{"formula": "LuYO4", "sg": "#8", "xc": "r²SCAN+D3(BJ)-ATM", "volume [Å³ per atom]": 12.4}
{"formula": "LaPd2Rh2Hg", "sg": "#44", "xc": "MACE-MPA-0 (machine-learned potential)", "volume [Å³ per atom]": 18.9}
{"formula": "La2Pt2PAsO2", "sg": "P4mm", "xc": "MACE-MPA-0 (machine-learned potential)", "volume [Å³ per atom]": 18.0}
{"formula": "BaCuSn", "sg": "P4/nmm", "xc": "GGA-PBEsol", "volume [Å³ per atom]": 27.7}
{"formula": "Fr2ScAgCl6", "sg": "#225", "xc": "HSE", "volume [Å³ per atom]": 30.0}
{"formula": "perovskite yttrium scandate", "xc": "HISS", "volume [Å³ per atom]": 12.1}
{"formula": "beta-yttrium disilicate", "expt.": "volume = 12.92 Å³/atom (280 K, diffraction)", "xc": "r²SCAN", "volume [Å³ per atom]": 13.0}
{"formula": "ordered Ir2Si0.75Ge0.25", "sg": "#6", "xc": "MACE-MPA-0 (machine-learned potential)", "volume [Å³ per atom]": 13.8}
{"formula": "HgSnS", "sg": "#11", "xc": "GGA-PBEsol", "volume [Å³ per atom]": 26.0}
{"formula": "CdCu2O3", "sg": "#10", "xc": "r²SCAN", "volume [Å³ per atom]": 11.7}
{"formula": "CdSn3Te4", "sg": "P4/mmm", "xc": "r²SCAN", "volume [Å³ per atom]": 31.2}
{"formula": "Mg2La2Sb2O", "sg": "#139", "xc": "r²SCAN", "volume [Å³ per atom]": 23.5}
{"formula": "La3ScO6", "sg": "Amm2", "xc": "r²SCAN", "volume [Å³ per atom]": 15.7}
{"formula": "Na10AsPO8Te2", "sg": "#115", "xc": "r²SCAN", "volume [Å³ per atom]": 19.4}
{"formula": "Mo2InGaO8", "sg": "Imm2", "xc": "r²SCAN", "volume [Å³ per atom]": 11.3}
{"formula": "VRuNi2Si5", "sg": "#44", "xc": "r²SCAN", "volume [Å³ per atom]": 13.7}
{"formula": "MgTi2Ni3", "sg": "#123", "xc": "r²SCAN", "volume [Å³ per atom]": 13.8}
{"formula": "ZrSnTe4", "sg": "#74", "xc": "MACE-MPA-0 (machine-learned potential)", "volume [Å³ per atom]": 34.8}
{"formula": "Ca2AgGa5", "sg": "#63", "xc": "GGA-PBEsol", "volume [Å³ per atom]": 20.1}
{"formula": "ordered Hf0.25Zr0.25Ti1.5Pd2InSb", "sg": "#5", "xc": "MACE-MPA-0+D3(BJ) (machine-learned potential)", "volume [Å³ per atom]": 19.6}
{"formula": "MgAlScCd", "sg": "I4/mmm", "xc": "r²SCAN", "volume [Å³ per atom]": 20.1}
{"formula": "NaBeP", "sg": "#194", "xc": "PET-MAD-S 1.6 (machine-learned potential)", "volume [Å³ per atom]": 17.0}
{"formula": "SrLa2Ir6Si6", "sg": "#69", "xc": "PET-OMAD-S (machine-learned potential)", "volume [Å³ per atom]": 17.3}
{"formula": "NiCuAl", "sg": "#63", "xc": "SevenNet-l3i5 (machine-learned potential)", "remark": "doubtful: it relaxed to a cell whose proportions differ from the given one's by over 8%", "volume [Å³ per atom]": 12.0}